| Compound | Space group | System | Theory | Remark | Result | experiment |
|---|---|---|---|---|---|---|
| tetragonal Cs₂AgGeBr₄Cl₂ | I4/mmm, no. 139 | - | DFT (r2SCAN) | - | calculated band gap 0.00 eV | - |
| 2H-tungsten ditelluride | - | - | r2SCAN+rVV10 | - | effective hole mass m_h* along the direction of largest mass 1.18 m_0; VB1–VB2 splitting at the VBM 0.25 eV; minimum interband spacing to the next-higher band over near-edge electron states 0.53 eV; closest approach in energy of the top valence band to the next lower band around the VBM 0.11 eV; n-type Fermi surface complexity factor N_v*K* 6.1 | - |
| tetragonal Re-Cu-Al compound Re₂Cu₈Al₅ | I4/mmm, no. 139 | - | r2SCAN+rVV10 | - | average volume per atom 12.6 Å³ per atom | - |
| hexagonal titanium zinc nitride Ti₂ZnN | P6₃/mmc, no. 194 | - | DFT (r2SCAN) | - | volumetric mass density 5.59 g/cm³; atomization energy per atom 5.05 eV per atom; DOS(E_F) 0.472 per eV per atom | - |
| AgCO2 | P21/c | - | r2SCAN+rVV10 | - | formation energy from the elements -0.86 eV per atom | formation enthalpy = -669 kJ/mol for Ag2C2O4 |
| cubic LiSiSb | F4̄3m, no. 216 | - | r2SCAN, for the best-conducting or the mean polarisation | - | energy ħω_pl of the lowest plasma resonance (highest-conductivity or mean polarisation) 4.70 eV | - |
| monoclinic GeP | C2/m | - | r2SCAN+rVV10 with independent particles and G0W0's gap, at 1064 nm | - | birefringence Δn at 1064 nm for a photon energy below the direct gap 0.056; refractive index at 1064 nm (for photon energies below the direct gap) 3.49 | - |
| tetragonal cesium arsenate (Cs₃AsO₄) | I4̄2m, no. 121 | gap: HSE06, wavelength: 589, thickness: 500 | r2SCAN with independent particles and HSE06's gap, where absorption reaches 1 per μm | by direct transitions alone, 0.95 eV above the indirect gap | threshold energy hν for an absorption coefficient of 1 per micron 5.74 eV | - |
| cubic Cu-In compound CuIn₂ | Fm3̄m, no. 225 | wavelength: 633, thickness: 10 | DFT (r2SCAN) | - | chroma 5; flat-surface solar absorptance 21 %; daylight transmittance at a film thickness of 10 nm 10 %; hyperbolic bandwidth 0.00 eV; reflectance difference between polarizations at 633 nm 0 points | - |
| cubic Pr-Cu-Tl compound Pr₂CuTl | Fm3̄m, no. 225 | - | DFT (r2SCAN) | 4f moments left out | total magnetic moment per atom 0.12 μ_B/atom | - |
| trigonal cesium gallium iodide CsGaI₃ | P3̄m1, no. 164 | - | r2SCAN+rVV10 | - | formation energy from the elements -1.09 eV per atom | - |
| rhombohedral Sr₂PdSiC₆ | R3m, no. 160 | wavelength: 800, thickness: 10 | PBEsol, for the best-conducting or the mean polarisation | - | energy ħω_pl of the lowest plasma resonance (highest-conductivity or mean polarisation) 16.00 eV | - |
| orthorhombic cesium cadmium oxide Cs₂CdO₂ | Ibam, no. 72 | - | hybrid DFT (HSE06) | - | average volume per atom 24.3 Å³ per atom | - |
| WO2F | Imma | - | r2SCAN+rVV10 | - | volumetric mass density 6.80 g/cm³; atomization energy per atom 6.20 eV per atom; DOS(E_F) 0.264 per eV per atom | - |
| Y3InC | Pm-3m | - | DFT (r2SCAN) | - | hyperbolic bandwidth 0.00 eV; chroma 9; lightness in CIE L*a*b* colour space 72; a* 4; b* -8; flat-surface solar absorptance 55 % | - |
| hexagonal platinum monogermanide (PtGe) | P6₃/mmc, no. 194 | - | DFT (r2SCAN) | - | average volume per atom 17.1 Å³ per atom | PtGe (Pnma): volume = 16.14 Å³/atom (diffraction) |